Calculated properties

Within r²SCAN, Ni7ZnP2 (I4/mmm, no. 139) is found to have a volume of 11.4 Å3/atom.

A (010) slab of Cu2ZnSiTe3S (P1, no. 1) was studied in r²SCAN, where its γ_surf equals 0.38 J/m^2.

Within r²SCAN+rVV10, a (110) slab of Nd2Bi (I4/mmm, no. 139) is found to have a γ_surf of 1.01 J/m^2.

Within r²SCAN+rVV10, Mn5Ge3 (P6_3/mcm, no. 193) is found to have a density of 7.41 g/cm³, a formation energy ΔE_cp relative to the most competing phases of -36 meV/atom, an E_coh of 3.91 eV per atom and a Fermi-level density of states of 0.40 per eV per atom.

monoclinic LaTaO4 (P2_1/c, no. 14) was studied in HSE06, of the electrons alone, at long wavelengths, where its refractive index n equals 2.092 and its birefringence magnitude equals 0.045.

NaNb2O4 (Pbcm, no. 57) was studied in r²SCAN, where its density equals 5.02 g/cm³, its formation energy ΔE_cp relative to the most competing phases equals 74 meV/atom, its E_coh equals 6.18 eV per atom and its Fermi-level density of states equals 0.11 per eV per atom.

A (-211) slab of CaBiTaO5 (P1, no. 1) was studied in r²SCAN, where its γ_surf equals 0.77 J/m^2.

The (11-23) surface of Ag24S8ClF7 (R3) was studied in r²SCAN (remark: perhaps lowered by a distortion), where its γ_surf equals 0.33 J/m^2.

Cu2AgSn (Fm-3m, no. 225) was studied in r²SCAN, where its formation energy per atom equals 0.10 eV per atom.

Within r²SCAN+rVV10, Ba2Sr2Bi2S (I4/mmm, no. 139) is found to have a formation energy per atom of -1.52 eV per atom.

Within r²SCAN, Pb8ScIn15O40 (Cm) is found to have a volume of 14.9 Å3/atom.

A (10-13) slab of Nd2CuIn3 (P3m1, no. 156) was studied in r²SCAN, where its γ_surf equals 1.05 J/m^2.

Within r²SCAN, Rb2SeCl4 (I4/mmm, no. 139) is found to have a high-frequency dielectric constant ε_∞ (r2SCAN) of 2.80.

Within r²SCAN, YTiSbO6 (P-31c, no. 163) is found to have a volume of 12.5 Å3/atom.

MnCo5Ge2 (I4/mmm, no. 139) was studied in r²SCAN, where its elongation of the equilibrium crystal habit equals 1.012, its flatness of the Wulff construction equals 1, its Wulff area ratio A_{hkl}/A_total for the dominant form equals 52 %, its Wulff-averaged surface energy equals 1.42 J/m^2, its 5 nm particle formation energy equals 0.112 eV per atom and its ECS sphericity equals 0.89.

In15IrSe16S8 (Cm) was studied in HSE06, where its computed VBM–CBM gap equals 1.65 eV.

Within r²SCAN, InV2O5 (Cmcm, no. 63) is found to have a density of 5.10 g/cm³, a formation energy ΔE_cp relative to the most competing phases of 59 meV/atom, an E_coh of 5.60 eV per atom and a Fermi-level density of states of 0.20 per eV per atom.

K6Si2O7 (P21/c) was studied in r²SCAN+rVV10, where its electron effective mass for density of states calculations equals 0.49 m0, its hole density-of-states effective mass equals 11.18 m0, its minimum energy separation to the next conduction band for states near the CBM equals 1.54 eV, its m*_e along the lightest axis equals 0.47 m0, its electron effective mass in the heaviest direction equals 0.51 m0 and its energy separation between the CBM and the opposite-spin conduction band edge equals 0.00 eV.

Within r²SCAN, Ba2SrV2O8 (R-3m, no. 166) is found to have a density of 4.91 g/cm³ and an E_coh of 6.04 eV per atom.

HfTaSe (P4/nmm, no. 129) was studied in rev-vdW-DF2, where its magnetization M equals 0.00 μB/atom.

Within r²SCAN, a (111) slab of Mn2B3 (Cmcm, no. 63) (slab: large) is found to have an E_ads(O) from r2SCAN of -1.105 eV.

Within the study of a defect in HSE06 (with r²SCAN's lattice and size correction), a Ni interstitial in In6WO12 (R-3, no. 148) is found to have a HSE06 donor ionization energy of 0.13 eV and a deepest defect energy level above the VBM or below the CBM, whichever is closer (DFT-HSE06) of 1.08 eV.

MoP2O7 (C2, no. 5) was studied in r²SCAN+U, where its magnetization M equals 0.00 μB/atom.

β-LiAsSe2 was studied in r²SCAN, where its volume equals 22.7 Å3/atom. In experiments on it, the volume is 21.74 Å³/atom (100 K, diffraction).